DFT results

| compound | space group | system | functional | result | measured |
|---|---|---|---|---|---|
| C16H8N2 | P-1 | at 0.5 GPa | HSE06+D3 | lattice constant a 3.788 Å; lattice constant b 8.259 Å; lattice constant c 8.968 Å; density 1.444 g/cm³; mean distance to the nearest neighbour 1.168 Å; shortest distance from N to its first shell of neighbours 1.156 Å | C16H8N2 (P-1): a = 3.798, b = 8.391, c = 9.099 Å (103 K, X-ray diffraction, on the paper's own axes) |
| CsCl-type plutonium monosulphide | - | - | DFT-PBEsol | lattice constant a 3.359 Å; density 12.10 g/cm³; mean distance to the nearest neighbour 2.909 Å; shortest distance from Pu to another atom 2.909 Å | PuS (NaCl type, Fm-3m): density 10.58 g/cm³ |
| W3Si4C7 | R3m | under 7.5 GPa | DFT (r2SCAN) | lattice constant a 3.061 Å; lattice constant c 57.21 Å; density 8.028 g/cm³; mean distance to the nearest neighbour 1.902 Å; mean distance from the W site to its 4 nearest neighbours 2.037 Å | - |
| Hf2VS2Se4 | Cm | (001) in-plane biaxial strain of +2% | r²SCAN+D3(BJ) | lattice constant a 19.07 Å; lattice constant b 3.681 Å; lattice constant c 5.957 Å; density 6.260 g/cm³; mean distance to the nearest neighbour 2.533 Å; shortest distance from Se to its first shell of neighbours 2.489 Å | - |
| C10H2F4O2S | P-1 | - | r²SCAN+D3(BJ) | lattice constant a 5.641 Å; lattice constant b 8.063 Å; lattice constant c 10.75 Å; density 1.979 g/cm³; mean distance to the nearest neighbour 1.309 Å; shortest distance from S to its first shell of neighbours 1.714 Å | a = 5.802 Å (single crystal, 120 K, single-crystal X-ray diffraction, on the paper's own axes) |
| C2H9N11O8 | C2/c | at 1 GPa | r²SCAN+D3(BJ) | lattice constant a 11.44 Å; lattice constant b 8.074 Å; density 2.021 g/cm³; mean distance to the nearest neighbour 1.142 Å; shortest distance from C to its first shell of neighbours 1.310 Å; longest distance from C to its first shell of neighbours 1.368 Å | C2H9N11O8 (C2/c): a = 11.892, b = 8.131, c = 13.038 Å (295 K, X-ray diffraction, on the paper's own axes) |
| Nb3WSi2C6 | P3m1 | - | DFT (r2SCAN) | lattice constant a 3.235 Å; lattice constant c 16.82 Å; density 6.432 g/cm³; mean distance to the nearest neighbour 1.986 Å; shortest distance from C to its first shell of neighbours 1.891 Å; longest distance from C to its first shell of neighbours 2.117 Å | - |
| Nb3VO8 | Pmmm | -0.8% [100] uniaxial strain | DFT (r2SCAN) | lattice constant a 2.988 Å; lattice constant b 6.758 Å; lattice constant c 6.827 Å; density 5.513 g/cm³; mean distance to the nearest neighbour 1.996 Å; shortest distance from Nb to its first shell of neighbours 1.982 Å | - |